Calculated properties

When unstrained SnO2 (rutile, P42/mnm) is measured, the highest zone-centre phonon is 779.2 cm⁻¹ (powder, Raman).
Q: What does MACE-MPA-0 (machine-learned potential) give for tetragonal rutile SnO<sub>2</sub> (+2% biaxial strain in the (001) plane) (remark: without LO-TO splitting)?
A: The highest zone-center phonon frequency is 675 cm-1.